DFT results

rigid-ion Morse (force field) run on Ni3ZnO4 (R-3m), (0001) plane strained biaxially by +1% finished: energy relative to the unstrained structure = 2.173 meV/atom, half-trace of the in-plane stress tensor (compression negative) = 3.740 GPa
MACE-MPA-0 (machine-learned potential) run on NiSi2 (Fm-3m), -1.2% uniaxial strain along [001] finished: average volume per atom = 13.4 A^3/atom [measured: unstrained NiSi2 (Fm-3m): volume = 13.17 Å³/atom (diffraction)]
PET-OMAD-S (machine-learned potential) run on Cd4Se3Te (P3m1), -1.2% biaxial strain in the (0001) plane finished: average volume per atom = 29.2 A^3/atom
GFN1-xTB (tight binding) run on Ag6MgCl8 (Fm-3m), (110) plane strained biaxially by -0.8% finished: average volume per atom = 22.1 A^3/atom
PBEsol run on Ti5C2N3 (R-3m) finished: average volume per atom = 9.5 A^3/atom
PBEsol run on SnCd3S2Te2 (P4/mmm), at 2 gigapascals finished: average volume per atom = 23.8 A^3/atom
GW (G0W0 from PBE) run on GaAl3PAs3 (Pm) finished: theoretical E_gap = 1.89 eV
GW (G0W0 from PBE) run on aluminium nitride, (0001) plane strained biaxially by -0.5% finished: theoretical E_gap = 5.77 eV [measured: unstrained AlN (wurtzite, P63mc): band gap = 6.28 eV (300 K)]
PBE run on InTe, sheet finished: lowest Γ-point phonon frequency excluding acoustic modes (imaginary reported as negative) = 31.52 cm⁻¹
EAM (force field) run on Al10CoW (R-3) (remark: without LO-TO splitting) finished: highest-frequency Γ mode without LO–TO splitting = 300 cm⁻¹
PBEsol+D3 run on Zn2InAl3O8 (Cm) finished: theoretical E_gap = 2.15 eV
PBEsol run on FeLiN (P63mc), uniaxial [0001] strain of -1.5% finished: lowest Γ-point phonon frequency excluding acoustic modes (imaginary reported as negative) = 66.09 cm⁻¹
PBE run on Cu3Au-type MnPt3, ferromagnetic finished: density of electronic states g(E) within roughly 0.4 eV on either side of the Fermi level = 0.837 states/eV per atom, spin polarization near the Fermi level = 29.48 %, maximum local spin moment = 3.712 μ_B [measured: MnPt3 (Cu3Au type, Pm-3m): ordered moment = 3.6 μB (for Mn, 77 K, atomically ordered)]
LDA run on ordered AlAs0.5P0.5 (P-4m2), uniaxial [001] strain of +3% (remark: without LO-TO splitting) finished: highest-frequency Γ mode without LO–TO splitting = 412 cm⁻¹
LDA run on Sc2Cd3SiO8 (Cm), keeping the Cd3Ga2SiO8 lattice finished: avg. NN distance rNN = 1.925 Å, mean distance between the scandium site and the 5 closest atoms = 1.962 Å
PET-MAD-S 1.6 (machine-learned potential) run on AlGaTlSb3 (P3m1) finished: arithmetic mean of the Voigt and Reuss shear moduli = 21.82 GPa, VRH-averaged elastic modulus E = 56.44 GPa, elastic tensor component C11 = 77.33 GPa, elastic tensor component C12 = 29.88 GPa, elastic tensor component C13 = 26.29 GPa, elastic tensor component C33 = 90.47 GPa
BLYP run on NiCo (P63/mmc) finished: density of electronic states g(E) within roughly 0.2 eV on either side of the Fermi level = 1.116 states/eV per atom, mean Fermi velocity ⟨vF⟩ = 3.056 10⁵ m/s, spin polarization near the Fermi level = -72.81 %, maximum local spin moment = 1.672 μ_B [measured: NiCo (Fm-3m): ordered moment = 1.8 μB (for Co, neutron diffraction)]
PBEsol run on Co2ScKO6 (P4/mmm) finished: lattice constant a = 5.388 Å, c-axis lattice parameter = 3.468 Å, mass per unit volume = 4.914 g/cm³, avg. NN distance rNN = 1.971 Å
PBEsol run on Al2GaLuO6 (R3) finished: me* = 0.36 m_0
LDA run on Pb7S4Se3 (R-3m), R-3m order with 14% unlike pairs finished: average volume per atom = 26.6 A^3/atom
MACE-MPA-0 (machine-learned potential) run on Y2Zr3Al3 (Amm2), -1% biaxial strain in the (010) plane (remark: doubtful: it relaxed to a cell whose proportions differ from the given one's by over 8%) finished: energy relative to the unstrained structure = 0.461 meV/atom, half-trace of the in-plane stress tensor (compression negative) = -0.346 GPa
PBEsol run on TaCo2Al (P4/mmm), spins alternating (001) planes finished: density of electronic states g(E) within roughly 0.4 eV on either side of the Fermi level = 0.928 states/eV per atom, maximum local spin moment = 0.000 μ_B, relative energy (reference: run with ferromagnetic initial moments) = -5.30 meV per Co atom [measured: TaCo2Al (Fm-3m): ordered moment = 0.75 μB (for Co)]
PET-OMAD-S+D3(BJ) (machine-learned potential) run on AlBaSiH (P3m1), (10-10) plane strained biaxially by +1% finished: energy relative to the unstrained structure = 1.173 meV/atom, half-trace of the in-plane stress tensor (compression negative) = 0.971 GPa
PBEsol run on PrNi2B2C (I4/mmm), +1.2% biaxial strain in the (110) plane (remark: doubtful: the cells may be in different spin or electronic states, so their differences needn't come from the stated change) finished: net magnetic moment μ = 0.35 μ_B/atom
EAM (force field) run on B2 cobalt monoaluminide (Pm-3m) (remark: without LO-TO splitting) finished: highest-frequency Γ mode without LO–TO splitting = 373 cm⁻¹
PET-OMat-S (machine-learned potential) run on Fe4TbLu (F-43m) finished: average volume per atom = 15.6 A^3/atom
r2SCAN run on ordered In0.5Al0.5Bi (R-3m) finished: density of electronic states g(E) within roughly 0.2 eV on either side of the Fermi level = 0.588 states/eV per atom, mean Fermi velocity ⟨vF⟩ = 8.257 10⁵ m/s
PBE run on SrCeO3 (P3m1), -3% biaxial strain in the (0001) plane, other dimensions held finished: lowest Γ-point phonon frequency excluding acoustic modes (imaginary reported as negative) = 114.4 cm⁻¹, average high-frequency dielectric constant = 5.649, directionally averaged long-wavelength refractive index = 2.377, optical anisotropy Δn (ne − no) = -0.192
Stillinger-Weber (force field) run on Zn3SeTe2 (P3m1) finished: incompressibility = 70 GPa
PBE0 run on 4H-SiC (P63mc), -2.4% biaxial strain in the (0001) plane finished: theoretical lowest direct bandgap = 5.235 eV [measured: unstrained SiC (3C, F-43m): smallest direct gap = 5.8 eV (X5v-X1c critical point transition, assigned with band calculation, reflectivity)]
PBEsol run on CoIrRu (P3m1), -2.25% biaxial strain parallel to (0001), zero out-of-plane strain finished: avg. NN distance rNN = 2.529 Å, minimum first-shell distance around Ir = 2.568 Å, longest Ir–neighbour distance in the first coordination sphere = 2.670 Å
RPBE run on cubic perovskite BZO, (001) plane strained biaxially by -3% finished: average volume per atom = 14.8 A^3/atom [measured: unstrained BaZrO3 (Pm-3m): volume = 14.73 Å³/atom (diffraction)]